First-principles data

1. N (space group R-3c), +2.4% shear strain between [1-100] and [11-20]: GW (G0W0@r2SCAN) calculated band gap 13.54 eV; vs measured: N2 (Pa-3): optical gap = 8.5 eV (film, 6 K, VUV absorption)
2. RuGdGe2 (space group P2_1/m, no. 11): PBEsol+DMFT (remark: 4f levels left out) calculated band gap 0.00 eV
3. HgZn2MgSe4 (space group Ama2, no. 40): DFT (r2SCAN) calculated band gap 1.28 eV
4. MgScRhPt (space group P4/nmm): PBEsol+DMFT calculated band gap 0.00 eV
5. C14H8S6 (space group P2_1/c, no. 14), at 1 GPa: rVV10 calculated band gap 0.89 eV
6. C7H8O2Te (space group P-1): HISS+SOC calculated band gap 3.12 eV
7. CdS (space group P6_3mc, no. 186): vdW-DF-C09 calculated band gap 1.19 eV; vs measured: CdS (sphalerite, F-43m): band gap = 2.4 eV
8. GaRhLi2 (space group F-43m, no. 216), (001) biaxial strain, ε = +1.2%: HSE12s calculated band gap 0.00 eV